Calculated properties

According to DFT (PBEsol), HgTl$_2$F$_2$ [#139] (remark: doubtful) has a static permittivity of 12.6.
At the DFT (PBEsol) level, Al$_2$SiS [#122] shows a static permittivity of 13.5.
According to DFT (PBEsol), A-type Y2O3 [P-3m1] (+5.4% shear strain between [0001] and [11-20]) has a static permittivity of 19.6. When Y2O3 (Ia-3) is measured, the static permittivity is 15 (gate dielectric).
At the DFT (r2SCAN) level, Ga$_2$Al$_2$S$_2$TeSe$_3$ [#1] shows a static permittivity of 9.2.
According to DFT (PBEsol), Hf2N2O [I4/mmm] has a static permittivity of 12.9.
According to DFT (PBEsol), Lu2BiAsO8 [C2] (-1.2% biaxial strain in the (001) plane) has a static permittivity of 18.7.
At the DFT (r2SCAN) level, NaN3 [R-3m] shows a static permittivity of 4.6. Experiment gives it a static permittivity of 6.4.
At the r2SCAN+D3(BJ)-ATM level, CsK$_2$TlF$_4$ [#8] shows a static permittivity of 12.8.
At the LDA+U level, Li$_3$VO$_4$ [#121] shows a static permittivity of 6.5. In the lab, Li3VO4 (Pmn21) shows a static permittivity of 6.65 (powder, microwave dielectric measurement).
According to DFT (PBEsol), Sr4YSc7O16 [Pm] (at 4 GPa) has a static permittivity of 18.7.
According to DFT (PBEsol), TiPb$_2$O$_6$ [#162] (remark: doubtful: two programs disagree under PBEsol) has a static permittivity of 66.8.
At the DFT (PBEsol) level, ScInS$_3$ [#161] (on the lattice of ScBiS3) shows a static permittivity of 29.1.
According to DFT (PBEsol), CsKPdI$_2$Cl$_2$ [#10] (remark: doubtful) has a static permittivity of 6.7.
At the DFT (r2SCAN) level, CaLa$_2$Se$_4$ [#227] (on the lattice of SrLa2Se4) shows a static permittivity of 13.1.
At the r2SCAN+D3(BJ) level, PoGa2Se4 [I4/m] shows a static permittivity of 14.8.
At the DFT (PBEsol) level, K$_6$OTe$_2$ [#225] shows a static permittivity of 10.0.
At the r2SCAN+D3(BJ)-ATM level, Ca$_3$CdO$_4$ [#65] shows a static permittivity of 14.3.
According to DFT (PBEsol), Al$_3$BSbAs$_3$ [#38] (remark: doubtful) has a static permittivity of 12.6.
According to DFT (r2SCAN), Sc2O2S [Immm] has a static permittivity of 14.7.
At the DFT (PBEsol) level, ilmenite-type LiNbO$_3$ [#148] (+1% biaxial strain in the (0001) plane) shows a static permittivity of 24.1. Experimentally, unstrained LiNbO3 (R3c) has a static permittivity of 28 (single crystal, along polar axis).
At the r2SCAN+D3(BJ)-ATM level, Na$_2$Li$_2$SrP$_2$ [#166] shows a static permittivity of 13.1.
According to DFT (r2SCAN), Mg2CdSe3 [Cmc21] has a static permittivity of 7.6.
According to DFT (PBEsol), LiLa$_2$CuO$_2$S$_2$ [#115] (+1.6% biaxial strain in the (100) plane) has a static permittivity of 20.9.
According to DFT (PBEsol), CsRbHgGeSe4 [I222] has a static permittivity of 10.4.